Y2Pt4GaSn3 in P-4m2; r2SCAN; unscreened intraband plasma energy: 4.72 eV; lowest of the three principal unscreened plasma energies: 3.51 eV; lowest volume plasmon energy E$_{p}$: 14.17 eV; plasmonic figure of merit −ε′/ε″ at 633 nm: 0.20; solar absorptance of an opaque sample: 42 %; daylight transmission at 10 nm thickness: 38 %
trigonal FrFe(SO$_{4}$)$_{2}$ in #147; r2SCAN+U; m$_{h}$* (ab plane): 14 m_e; hole eff. mass (c direction): 7.0 m_e
monoclinic Sb$_{2}$AsP in #8; r2SCAN+rVV10; E$_{f}$: 0.1 eV per atom
monoclinic TaV$_{2}$Ga$_{2}$ in #12; r2SCAN; average Bader volume per Ta atom: 17.0 Å^3; average Bader volume per V atom: 12.1 Å^3; average Bader volume per Ga atom: 16.4 Å^3
tetragonal TmTiGe in #129; r2SCAN (remark: metallic, and in good metals electrons carry most of the heat); ratio of bulk modulus to shear modulus: 1.56; speed of sound (longitudinal): 4.79 km/s; shear sound velocity: 2.82 km/s; average sound speed v$_{avg}$: 3.13 km/s; T$_{D}$: 341 K; lower limit of lattice thermal conductivity: 0.78 W/mK
tetragonal Sr$_{3}$Sc$_{2}$O$_{5}$Cl$_{2}$ in #139; r2SCAN; E$_{f}$: -3.4 eV per atom
trigonal calcium dihydroxide in #164; r2SCAN+rVV10; ab-plane effective electron mass: 0.48 m_e; c-axis electron effective mass: 0.55 m_e
Ba2Pd6Bi in C2/m; r2SCAN; principal component of the electric field gradient at the barium site: 3.24 ×10²¹ V/m²; η of the EFG at Ba: 0.53; Ba quadrupolar coupling magnitude: 18.5 MHz; highest-frequency Ba NQR line: 9.67 MHz; principal component of the electric field gradient at the bismuth site: -3.95 ×10²¹ V/m²; η of the EFG at Bi: 0.61
rhombohedral Ag$_{6}$ZnF$_{8}$ in #148; r2SCAN; electron effective mass: 0.49 m_e
orthorhombic La$_{2}$AuGaTe$_{5}$ in #36; r2SCAN+rVV10; ratio of bulk modulus to shear modulus: 2.01; speed of sound (longitudinal): 3.22 km/s; shear sound velocity: 1.76 km/s; average sound speed v$_{avg}$: 1.97 km/s; T$_{D}$: 186 K; lower limit of lattice thermal conductivity: 0.38 W/mK
monoclinic K$_{2}$NdYS$_{4}$ in #10; r2SCAN+rVV10 shifted to the HSE06 gap; refractive index extrapolated to infinite wavelength: 2.16; high-frequency dielectric constant ε$_{∞}$: 4.67; n at 589 nm: 2.26; birefringence in the long-wavelength limit: 0.109; Δn at 589 nm: 0.138; reciprocal dispersive power: 14
monoclinic LiV$_{2}$(PO$_{4}$)$_{3}$; r2SCAN+U; fractional change in magnetic moment per fractional change in volume: 0.24; K: 73.5 GPa
monoclinic EuAsO$_{2}$Cl in #11; r2SCAN; mean Bader effective charge Q$_{B}$ of Eu: 1.62 e; mean Bader effective charge Q$_{B}$ of As: 1.73 e; mean Bader effective charge Q$_{B}$ of O: -1.27 e; mean Bader effective charge Q$_{B}$ of Cl: -0.80 e
monoclinic Sr$_{2}$IO$_{5}$ in #5; HSE06; calculated E$_{g}$^dir: 1.93 eV; calculated E$_{g}$ (with SOC): 1.70 eV
monoclinic Sr$_{3}$AgAu$_{3}$ in #12; r2SCAN; orbital-resolved DOS at E$_{F}$ for Sr 4d (eV⁻¹ per Sr atom): 0.62; orbital-resolved DOS at E$_{F}$ for Ag 4d (eV⁻¹ per Ag atom): 0.031; orbital-resolved DOS at E$_{F}$ for Au 5d (eV⁻¹ per Au atom): 0.047
monoclinic TeSe$_{2}$ in #12; r2SCAN+rVV10 shifted to the HSE06 gap; principal refractive index at 589 nm (3° from a): 3.02; n(589 nm) nearly ⊥ ab: 5.13; n$_{b}$(589 nm): 5.38
tetragonal Cs$_{3}$MgH$_{5}$ in #140; r2SCAN; cell volume per atom: 25 Å³ per atom; vs lab value: volume = 24.90 Å³/atom (diffraction)
orthorhombic CaCuP$_{2}$ in #63; r2SCAN; resistivity–mean free path product along the worst axis: 159 ×10⁻¹⁶ Ω m²
orthorhombic NaScCl$_{4}$ in #60; r2SCAN+rVV10; ratio of bulk modulus to shear modulus: 2.12; speed of sound (longitudinal): 4.07 km/s; shear sound velocity: 2.19 km/s; average sound speed v$_{avg}$: 2.45 km/s; T$_{D}$: 250 K; lower limit of lattice thermal conductivity: 0.55 W/mK
hexagonal Hf$_{3}$Ni$_{4}$Si$_{2}$ in #189; r2SCAN; real part of the dielectric function at 633 nm: 8.5; dielectric loss factor ε″ at 633 nm wavelength: 26
monoclinic AuAlSn in #12; r2SCAN; plasma energy ħω_p: 5.99 eV; root-mean-square Fermi velocity: 9.88 ×10⁵ m/s; ρ$_{0λ}$ product: 14.6 ×10⁻¹⁶ Ω m²; plasma frequency along the direction where it is lowest: 4.77 eV; Drude plasma energy (maximum over directions): 6.78 eV; product of resistivity and electron mean free path along the most favourable axis: 12.4 ×10⁻¹⁶ Ω m²
monoclinic Tl$_{4}$PuCl$_{7}$ in #12; r2SCAN+rVV10; electron effective mass: 18.00 m_e
tetragonal Fr$_{2}$PtH$_{2}$ in #139; r2SCAN+rVV10; electron DOS effective mass: 0.90 m_e; effective density of states in the conduction band at 300 K: 2.1e+19 per cm³; energy separation to the next conduction band: 1.76 eV; valence-band hole effective mass: 1.7 m_e; hole density-of-states effective mass: 9.8 m_e; effective density of states in the valence band at 300 K: 7.7e+20 per cm³
Cs4Pa3US12 in Im-3m; r2SCAN+rVV10; VB1–VB2 splitting in the spin channel of the VBM: 0.00 eV